Calculated properties

Within r2SCAN+rVV10, Hg2SeTe (space group R3m) (remark: without LO-TO splitting) is found to have a top optical phonon of 164 cm⁻¹.

tetragonal AgCuCl2 (space group P4/mmm) was studied in GGA-PBE (remark: without LO-TO splitting), where its top optical phonon equals 205 cm⁻¹.

trigonal CoNiAl (space group P3m1) was studied in PET-OMat-S (machine-learned potential) (remark: without LO-TO splitting), where its top optical phonon equals 349 cm⁻¹.

Within SevenNet-l3i5 (machine-learned potential), cubic TaSi (space group Fm-3m) (remark: without LO-TO splitting) is found to have a top optical phonon of 382 cm⁻¹.

3C-BaRuO3 (external pressure of 4 GPa) was studied in GGA-PBE (remark: doubtful; without LO-TO splitting), where its top optical phonon equals 482 cm⁻¹. In experiments on BaRuO3 (9-layer polytype, R-3m) at ambient pressure, the highest zone-centre phonon is 625 cm⁻¹ (single crystal, 300 K, Raman scattering).

A freestanding sheet of WSe2 was studied in CHGNet 0.3.0 (machine-learned potential) (remark: without LO-TO splitting), where its top optical phonon equals 271 cm⁻¹.

trigonal Nb5SiC6 (space group P31m) was studied in MACE-MPA-0 (machine-learned potential) (remark: without LO-TO splitting), where its top optical phonon equals 538 cm⁻¹.

tetragonal ZrSiS (space group P4/nmm) was studied in GGA-PBEsol (remark: without LO-TO splitting), where its top optical phonon equals 367 cm⁻¹. Measurements on it find a highest zone-centre phonon of 347 cm⁻¹ (tetragonal PbFCl-type, single crystal, 300 K, Raman spectroscopy).